As measured, As (Cmce) has a volume of 22.43 Å³/atom (diffraction). At the PBE level, As [Cmce] shows a cell volume per atom of 24.8 Å3/atom.
According to r2SCAN+rVV10, cubic F6 Rb1 V1 [F-43m] has a formation energy per atom of -3.08 eV per atom.
At the r2SCAN level, orthorhombic B1 La1 Rh2 [Cmcm] shows a formation energy per atom of -0.76 eV per atom.
At the r2SCAN level, Mn2Ni4CuAl [I4/mmm] shows a maximum local moment m<sub>max</sub> of 3.65 Bohr magnetons, a J<sub>s</sub> of 1.22 T, a spin polarization ratio at the Fermi energy (absolute value) of 14 % and a ferromagnetic stabilization energy relative to the lowest competing magnetic order of 58.2 meV per magnetic atom.